trigonal C2CuTi3 (space group P-3m1) / DFT (r2SCAN) / volume 12 Å³ per atom
hexagonal MoTe2Zr6 (space group P-62m) / DFT (r2SCAN) / volume 22 Å³ per atom
HfTaB4 (space group Immm) / DFT-PBEsol / volume 9 Å³ per atom
hexagonal BLa3MoO9 (space group P6_3) / r²SCAN+rVV10 / volume 13 Å³ per atom
trigonal AsGa2O6Sc (space group P-3) / r²SCAN+D4 / volume 12 Å³ per atom
tetragonal F3InSn (space group P4/nmm) / DFT (r2SCAN) / volume 20 Å³ per atom
hexagonal KTe (space group P6_3/mmc) / DFT-PBE / volume 43 Å³ per atom; vs lab value: volume = 42.70 Å³/atom (diffraction)
rhombohedral Al2O6W (space group R3) / r²SCAN+rVV10 / volume 10 Å³ per atom
tetragonal Cd2I2Te (space group I-4m2) / r²SCAN+rVV10 / volume 39 Å³ per atom
orthorhombic As2BaTc2 (space group Amm2) / r²SCAN+rVV10 / volume 25 Å³ per atom
Pd2FeSn (space group Fm-3m) / DFT (r2SCAN) / volume 16 Å³ per atom
hexagonal Al2Re (space group P6_222), NM calculation / DFT (r2SCAN) / volume 14 Å³ per atom
cubic BaRa (space group Pm-3m) / DFT-PBE / volume 67 Å³ per atom
orthorhombic BrCdCl (space group Pnma) / DFT (r2SCAN) / volume 28 Å³ per atom
cubic ITl (space group Fm-3m) / r²SCAN+rVV10 / volume 42 Å³ per atom; vs lab value: ITl (Pm-3m): volume = 36.99 Å³/atom (diffraction)
CaIrO3-type Al2O3 / r²SCAN+rVV10 / volume 8 Å³ per atom; vs lab value: Al2O3 (R-3c): volume = 8.48 Å³/atom (diffraction)
tetragonal AsK3Rh (space group P4/nmm) / DFT (r2SCAN) / volume 44 Å³ per atom
tetragonal AgCuI2 (space group I-42d) / r²SCAN+D4 / volume 31 Å³ per atom
tetragonal AcGe2Ru2 (space group I4/mmm) / DFT (r2SCAN) / volume 20 Å³ per atom
orthorhombic GaYb (space group Cmcm) / DFT (r2SCAN) / volume 24 Å³ per atom; vs lab value: GaYb (P4/mmm): volume = 22.97 Å³/atom (diffraction)
orthorhombic H3HfRu (space group Cmcm) / DFT (r2SCAN) / volume 9 Å³ per atom
orthorhombic Cl4KSb (space group Cmc2_1) / r²SCAN+rVV10 / volume 30 Å³ per atom
trigonal NaS3SbSn (space group P3m1) / DFT-PBE / volume 24 Å³ per atom
CsNbO2F2 (space group Amm2) / r²SCAN+rVV10 / volume 17 Å³ per atom
monoclinic C2La2N4O (space group C2/c) / DFT (r2SCAN) / volume 14 Å³ per atom; vs lab value: volume = 13.86 Å³/atom (diffraction)
orthorhombic B3NiW3 (space group Cmcm) / DFT (r2SCAN) / volume 10 Å³ per atom
orthorhombic LaRhSi2 (space group Cmcm) / DFT (r2SCAN) / volume 19 Å³ per atom
monoclinic BrISn (space group P2_1/c) / rev-vdW-DF2 / volume 35 Å³ per atom
LaPd5 (space group P6/mmm) / DFT-PBEsol / volume 18 Å³ per atom; vs lab value: volume = 17.97 Å³/atom (diffraction)
orthorhombic K2MgP2Zn (space group Ibam) / r²SCAN+rVV10 / volume 23 Å³ per atom
davemaoite (CaO3Si) (space group Pm-3m) / hybrid DFT (HSE06) / volume 9 Å³ per atom; vs lab value: CaO3Si (P-1): volume = 13.26 Å³/atom (diffraction)
orthorhombic CdCsP (space group Cmcm) / r²SCAN+rVV10 / volume 36 Å³ per atom